Calculated properties

When Ti3Mo4B8C2 (space group Immm, orthorhombic) is calculated with DFT (r2SCAN), the volume is 9.3 Å³/atom. When TeCl (space group C2/m, monoclinic) is calculated with r²SCAN+D4, the density is 4.51 g/cm³ and the energy above competing phases is 31 meV/atom. We ran DFT (r2SCAN) on CuGaGe2P4 (space group I-4, tetragonal) and found that its theoretical band gap is 0.86 eV. We ran the Wannier-Mott model (on r²SCAN's masses and permittivity) on NaInS2 (space group R-3m, rhombohedral) and found that its radius of the exciton by the Wannier-Mott model is 9.7 Å and its binding energy of the exciton by the Wannier-Mott model is 0.140 eV. When BaLaCu2Sb2 (space group P-3m1, trigonal) is calculated with DFT (r2SCAN), the energy of formation is -0.88 eV/atom. When NaSb3O4I2 (space group P1, triclinic) is calculated with DFT (r2SCAN), the theoretical band gap is 2.21 eV. When CsCl-type LaCd (space group Pm-3m, cubic) (spin-restricted) is calculated with DFT (r2SCAN), the volume is 30.4 Å³/atom. In the lab, LaCd (Pm-3m) shows a volume of 29.89 Å³/atom (diffraction). We ran r²SCAN, from the optical spectrum on Ca3Ni7B2 (space group R-3m) and found that its plasma energy of the free electrons is 2.33 eV. We ran DFT (r2SCAN) on lithium tetrahydridoberyllate (space group Pmn21, orthorhombic) and found that its static permittivity is 5.9. When ScCuSi (space group Pnma, orthorhombic) (wavelength: 633, thickness: 10) is calculated with PBE, from the optical spectrum, the plasma energy of the free electrons is 2.09 eV. When Ac3AgGeO7 (space group P63, hexagonal) is calculated with DFT (r2SCAN), the energy of formation is -2.78 eV/atom. When strontium zinc tantalate (space group P-3m1, trigonal) is calculated with DFT (r2SCAN), the net moment is 0.00 μB/atom. When disodium trititanate (space group P21/m, monoclinic) is calculated with DFT (r2SCAN), the net moment is 0.00 μB/atom. We ran r²SCAN+rVV10 on Rb2Cd3InAs4 (space group Cm, monoclinic) and found that its highest plasma frequency of any direction is 2.25 eV and its difference between the highest and the lowest plasma frequency is 1.18 eV. When La2GeI2 (space group P-3m1, trigonal) is calculated with derived from a calculation of effective masses (r²SCAN on HSE06+D3's structure, without spin-orbit coupling), the electron mass in the lightest direction within the layers in r2SCAN is 0.28 mₑ and the ratio of the heaviest to the lightest electron mass within the layers in r2SCAN is 1.0. When Cs2SrCdBr6 (space group R-3m, rhombohedral) is calculated with r²SCAN+rVV10, the net moment is 0.00 μB/atom. We ran DFT (r2SCAN) on zirconium(III) chloride (space group P63/mcm, hexagonal) and found that its width of the clear window above the lowest plasmon is 2.53 eV, its chroma C* is 44, its lightness L* is 61, its redness a* is 2, its yellowness b* is 44 and its least plasma energy over polarisations is 0.06 eV. We ran DFT (PBEsol) on LaTcB (space group P4/nmm, tetragonal) and found that its density is 8.12 g/cm³ and its states at Fermi level is 0.60 per eV per atom. When Na2Ag2MgTe3 (space group P63mc, hexagonal) is calculated with the Wannier-Mott model (on r²SCAN's masses and permittivity), the binding energy of the exciton by the Wannier-Mott model is 0.025 eV and the radius of the exciton by the Wannier-Mott model is 43.4 Å. When YbGa6 (space group P4/nbm, tetragonal) is calculated with DFT (r2SCAN), the density is 7.28 g/cm³, the energy above competing phases is 6 meV/atom, the cohesive energy is 3.03 eV/atom and the states at Fermi level is 0.32 per eV per atom. When ScAuGe (space group P-6m2, hexagonal) (element: Au) is calculated with PBEsol, harmonic, the root-mean-square displacement of Au along one axis at 298 K by PBEsol is 0.082 Å. We ran the Bethe-Salpeter equation (on r²SCAN's bands) on potassium metaphosphate (space group R3m, rhombohedral) (gap: G0W0) and found that its binding energy of the lowest singlet exciton by the Bethe-Salpeter equation is 2.640 eV, its height of the first bright exciton above the lowest singlet is 1733 meV, its total oscillator strength of the first bright exciton is 1.05 per nm³, its best-polarised oscillator strength of the first bright exciton is 1.6 per nm³ and its height of the lowest singlet exciton above the lowest triplet is 337.7 meV. We ran DFT (PBEsol) on Li2SnGeS4 (space group Cm, monoclinic) and found that its density is 3.39 g/cm³. We ran DFT (r2SCAN) on half-Heusler CuCdSb and found that its logarithmic mean energy of the phonons that couple in r2SCAN is 10.0 meV and its product of λ and the phonons' mean square energy in r2SCAN is 48 meV².